Simulation summary

Q: What does r2SCAN+rVV10 give for Au1 Cl3 (No. 14)?
A: The volume per atom is 25.6 Å³ per atom.
As measured, Au1 Cl3 (P21/c) has a volume of 26.81 Å³/atom (diffraction).

Task: estimate the r²SCAN result for Ca3Ni6Zn2 (Im-3m).
Answer: volume per atom 15.7 Å³ per atom